Pt5PdSe12 (space group C2/m); r2SCAN-L (remark: doubtful: it includes the strain energy of another functional's geometry); enthalpy of formation: -0.38 eV atom⁻¹
VNi2 (space group I4/mmm); HSE06 hybrid DFT; K0: 233 GPa
D03 Fe3Ge, ε_[111] = +1%, uniaxial; DFT (PBEsol); a: 5.644 angstrom; D_calc: 8.873 g/cm3; average nearest-neighbor distance ⟨dNN⟩: 2.437 angstrom; distance from germanium to the closest atom in its first coordination shell: 2.437 angstrom; maximum first-shell bond length around germanium: 2.464 angstrom; average lateral strain: -0.235 % [observed: Fe3Ge (Fm-3m): a = 5.77 Å (nanostructure, HAADF-STEM)]
Sc2Te3 (space group Fmm2); HSE06+D3(BJ); computed band gap: 1.02 eV
LaFI2 (space group P63/mmc); rev-vdW-DF2; atomic volume: 31.0 Å3/atom
MnFe3Co3Pt (space group P4mm); DFT (PBEsol) (remark: not the ground state); density of states within about 0.2 eV of the Fermi energy: 1.128 states/eV per atom; spin polarisation in the vicinity of the Fermi level: -7.22 %; maximum atom-resolved spin moment: 2.961 Bohr magnetons; magnetocrystalline anisotropy energy (positive for an easy axis): 0.595 meV per atom; MAE per unit volume (positive for easy-axis anisotropy): 8.210 MJ/m³; orbital moment m_orb of the most strongly magnetic element: 0.095 Bohr magnetons
FePbGe (space group Ima2); r2SCAN meta-GGA; density of states within about 0.4 eV of the Fermi energy: 0.625 states/eV per atom; spin polarisation in the vicinity of the Fermi level: -34.53 %; maximum atom-resolved spin moment: 2.812 Bohr magnetons
beta-cristobalite SiO2 (space group I-42d), shear strain of +4.5% between the [100] and [001] directions; GLLB-SC; me*: 0.60 m0 [observed: SiO2 (amorphous): electron mass 0.5 m_e (film, tunnelling effective mass, thermally grown thin oxide, Fowler-Nordheim tunnelling)]